Simulation summary

Formula & Space group & Case & Functional & Remark & Result & experimental value \\
\hline
CsKAuSn & I-42m & - & r2SCAN & - & E$_{form}$ -0.30 eV atom⁻¹ & - \\
CsInBr4 & I-4 & - & HSE06 with spin-orbit coupling & - & HSE06 spin splitting at the conduction band minimum 0.000 meV; HSE06 conduction-band-edge Rashba constant 0.02 eV Å; valley splitting Δ$_v$ of the valence band edge at the HSE06 level 0.000 meV; difference between the minimum direct gap and the fundamental gap (HSE06+SOC) 0.00 eV & - \\
K2LiAlH6 & Fm-3m & - & r2SCAN & the crystal is unstable & H$_2$ release energy 1.01 eV per molecule & - \\
OsAsTe & P2$_1$2$_1$2, No. 18 & - & r2SCAN & - & average volume per atom 20.1 Å^3/atom & - \\
PaNpO$_2$F$_6$ & R$\bar{3}$, No. 148 & - & r2SCAN & the magnetic order is undecided & maximum on-site magnetic moment 1.60 μ_B; spontaneous magnetization 0.18 T; ferromagnetic stabilization energy relative to the lowest competing magnetic order 0.2 meV per magnetic atom & - \\
La(SO4)I & P-1 & - & BEEF-vdW & - & calculated density 4.58 g/cc & - \\
TaPb$_2$ & I4/mmm, No. 139 & - & r2SCAN & - & elastic shear modulus 36 GPa; tensile modulus 92 GPa & - \\
HgF$_2$ & I$\bar{4}$2d, No. 122 & - & r2SCAN & - & calculated density 7.38 g/cc; atomization energy per atom 2.11 eV atom⁻¹ & HgF2 (Fm-3m): cohesive energy 2.25 eV per atom (heats of formation) \\
YIr$_2$P$_2$ & P4/nmm, No. 129 & - & r2SCAN & - & theoretical E$_g$ 0.00 eV & - \\
Na$_3$NiF$_6$ & P2$_1$/c, No. 14 & - & r2SCAN+U & the magnetic order is undecided & maximum on-site magnetic moment 0.91 μ_B; spontaneous magnetization 0.10 T; ferromagnetic stabilization energy relative to the lowest competing magnetic order 0.0 meV per magnetic atom & - \\
LuRhS3 & Pnma & - & r2SCAN & - & E$_{form}$ -1.37 eV atom⁻¹ & - \\
Sm$_2$MgGe$_2$ & P4/mbm, No. 127 & - & PBE & - & calculated density 6.57 g/cc; E$_{hull}$ (compound itself excluded from the hull) -51 meV per atom; Fermi-level density of states 0.37 per eV per atom & - \\
KNi$_2$F$_8$ & P$\bar{1}$, No. 2 & - & r2SCAN+rVV10 & - & calculated density 3.49 g/cc; atomization energy per atom 3.70 eV atom⁻¹ & - \\
MgBe$_4$CdAs$_4$ & R$\bar{3}$m, No. 166 & - & HSE06 & - & average volume per atom 17.9 Å^3/atom & - \\
ZnGa$_2$SiP$_4$ & I$\bar{4}$2m, No. 121 & - & r2SCAN+rVV10 & - & E$_{form}$ -0.45 eV atom⁻¹ & - \\
ilmenite NiTiO3 & R-3 & - & r2SCAN+U & - & average volume per atom 10.1 Å^3/atom & volume 10.11 Å³/atom (diffraction) \\
Fe$_{13}$Pt$_3$ & Pm$\bar{3}$m, No. 221 & - & r2SCAN & - & E$_{form}$ -0.16 eV atom⁻¹ & - \\
PaN2 & P-3m1 & - & PBEsol & - & E$_{form}$ -1.44 eV atom⁻¹ & - \\
CsRbBa$_2$Sb$_2$ & Pmn2$_1$, No. 31 & - & r2SCAN+rVV10 & - & E$_{form}$ -1.00 eV atom⁻¹ & - \\
CoCrVO$_7$ & P$\bar{1}$, No. 2 & element: Li & r2SCAN+U & - & V$_{avg}$ for Li intercalation 4.24 V; Li intercalation capacity 95 mAh/g & - \\
FeVO$_4$ & Pnc2, No. 30 & - & HSE06 & - & theoretical minimum direct band gap 3.02 eV & FeVO4 (P-1): optical gap 2.1 eV \\
SrHfO$_3$ & Pnma, No. 62 & - & r2SCANh & - & E$_{form}$ -3.67 eV atom⁻¹ & formation enthalpy -1784 kJ/mol (298 K, Kubaschewski's thermochemical tables) \\
SrRuN2 & P4/mmm & - & r2SCAN & - & calculated density 6.24 g/cc; E$_{hull}$ (compound itself excluded from the hull) 73 meV per atom; atomization energy per atom 4.83 eV atom⁻¹; Fermi-level density of states 0.41 per eV per atom & - \\
AgHg$_2$O$_2$Cl & P6$_2$22, No. 180 & - & r2SCAN+rVV10 & - & E$_{form}$ -0.47 eV atom⁻¹ & - \\
Sr$_3$BeSiP$_4$ & C2, No. 5 & - & r2SCAN & - & average volume per atom 23.4 Å^3/atom & - \\
AgTe$_2$Br & P2$_1$/c, No. 14 & - & r2SCAN+rVV10 & - & average volume per atom 30.9 Å^3/atom & - \\
Heusler Rh$_2$MnSn & - & - & r2SCAN+rVV10 & - & maximum on-site magnetic moment 3.99 μ_B; spontaneous magnetization 0.97 T; magnitude of the spin polarisation P at the Fermi energy 63 %; ferromagnetic stabilization energy relative to the lowest competing magnetic order 20 meV per magnetic atom & saturation moment per atom 0.775 μB (L2_1) \\
Mg$_2$BeN$_2$ & P2$_1$/c, No. 14 & - & r2SCAN & - & average volume per atom 9.2 Å^3/atom & - \\
NbMn$_6$Ga$_2$Ge$_4$ & P6/mmm, No. 191 & - & PBE & - & maximum on-site magnetic moment 2.07 μ_B; spontaneous magnetization 0.74 T; magnitude of the spin polarisation P at the Fermi energy 43 %; ferromagnetic stabilization energy relative to the lowest competing magnetic order 13 meV per magnetic atom & - \\
Cs$_3$Rh$_2$Cl$_9$ & R3m, No. 160 & - & PBE & - & average volume per atom 31.5 Å^3/atom & - \\
MoCl$_3$·H$_2$O & P$\bar{1}$, No. 2 & - & PBE & - & net magnetization 0.00 μB/atom & - \\
LuAgSe$_2$ & R$\bar{3}$m, No. 166 & - & r2SCAN & - & theoretical minimum direct band gap 2.13 eV & - \\